Simulation summary

* Mn<sub>2</sub>Ru<sub>3</sub>Pt<sub>2</sub>Ni<sub>3</sub> [P4/mmm]: WC average DOS within approximately ±0.2 eV of the Fermi level 1.242 states/eV per atom, spin polarization near the Fermi level -0.25 %, highest spin magnetic moment among all atomic sites 3.166 μB
* PdAgZnAl [P-43m]: HSEsol theoretical energy band gap 0.0 eV
* Sc<sub>2</sub>CoPb [P4/mmm]: DFT (LDA) bulk modulus B<sub>0</sub> 87 GPa
* Hf3Au3Zn3Al2Ga [P-1]: BEEF-vdW (remark: doubtful: it includes the strain energy of another functional's geometry) E<sub>f</sub> -0.3 eV atom⁻¹
* WMoCo<sub>3</sub>Al<sub>3</sub> [Pmm2]: hybrid DFT (HSE06) net magnetization 0.8 μB/atom
* Ba<sub>2</sub>MnP<sub>2</sub>O<sub>8</sub> [C2/m], +0.8% equibiaxial strain in (001): DFT (PBEsol) (remark: doubtful) m<sub>h</sub>* (harmonic average over directions) 1.847 m_e
* In4Te2SeS [R3m], +2.25% biaxial strain in the (0001) plane, other dimensions held: vdW-DF3-opt1 E(ε) − E(0) 6.921 meV atom⁻¹, mean in-plane stress σ<sub>∥</sub> (positive = tensile) 1.613 GPa
* Hf<sub>4</sub>AuAsO<sub>2</sub> [P-6m2]: PBEsol+U average DOS within approximately ±0.2 eV of the Fermi level 0.473 states/eV per atom
* VRuCoNi [Pmmm]: DFT (LDA) average DOS within approximately ±0.2 eV of the Fermi level 1.000 states/eV per atom, Fermi-surface average of v<sub>F</sub> 2.718 10⁵ m/s, spin polarization near the Fermi level 2.32 %, highest spin magnetic moment among all atomic sites 0.114 μB
* Ti<sub>3</sub>Ga<sub>4</sub> [Immm], under uniaxial strain of -1% in the [100] direction: DFT (PBEsol) average DOS within approximately ±0.2 eV of the Fermi level 0.515 states/eV per atom, E(ε) − E(0) 0.851 meV atom⁻¹, applied uniaxial stress (σ > 0 for tension) -1.229 GPa
* VAu4 [C2/m]: DFT (r2SCAN) atomic volume 17 A^3/atom
* C<sub>4</sub>H<sub>5</sub>BrN<sub>2</sub>O [P-1], -2% equibiaxial strain in (001): rVV10 atomic volume 11 A^3/atom [lab value: unstrained C4H5BrN2O (P-1): volume 11.53 Å³/atom (293 K, diffraction)]
* TiZr<sub>2</sub>C<sub>2</sub> [Immm], +2% equibiaxial strain in (001): DFT (LDA) average DOS within approximately ±0.2 eV of the Fermi level 0.520 states/eV per atom
* ordered Sn<sub>0.5</sub>Ge<sub>0.5</sub>Pb<sub>2</sub> [P-3m1]: DFT (PBEsol) atomic volume 37 A^3/atom
* In2AlP3 [C2/m], +2.25% biaxial strain in the (001) plane: DFT (LDA) average DOS within approximately ±0.2 eV of the Fermi level 0.325 states/eV per atom
* GeSiO<sub>3</sub> [Pm-3m]: hybrid DFT (HSE06) theoretical energy band gap 3.5 eV
* ZrTe [P-6m2], +2.4% uniaxial strain along [11-20]: hybrid DFT (HSE06) theoretical energy band gap 0.0 eV
* Sn<sub>2</sub>PtTe<sub>6</sub> [P-3m1]: LDA+SOC average DOS within approximately ±0.2 eV of the Fermi level 0.469 states/eV per atom
* Sn<sub>2</sub>HfGeO<sub>6</sub> [R3], in the Sn<sub>2</sub>HfSiO<sub>6</sub> lattice: hybrid DFT (HSE06) theoretical minimum vertical band gap 3.701 eV
* In3Al3S2Te4 [Cm]: MACE-MPA-0+D3(BJ) (machine-learned potential) lowest zone-center optical phonon frequency (negative if imaginary) 33.34 cm-1
* HgCu<sub>4</sub>S<sub>5</sub> [I-4]: SevenNet-0 (machine-learned potential) E<sub>f</sub> -0.1 eV atom⁻¹
* MoCu<sub>3</sub>Co<sub>2</sub> [P-6m2], in the MoRu<sub>3</sub>Co<sub>2</sub> lattice: DFT (r2SCAN) theoretical energy band gap 0.0 eV
* CdBe<sub>2</sub>ZnS<sub>4</sub> [P3m1]: DFT (PBEsol) electron band mass 0.27 m_e
* Co<sub>2</sub>AgS<sub>4</sub> [Fd-3m], 2.5 GPa: PBEsol+DMFT highest long-lived on-site d-electron moment in the paramagnetic (PM) phase 0.066 μB, largest instantaneous d-shell moment m<sub>inst</sub> 1.314 μB, m*/m<sub>band</sub> 1.118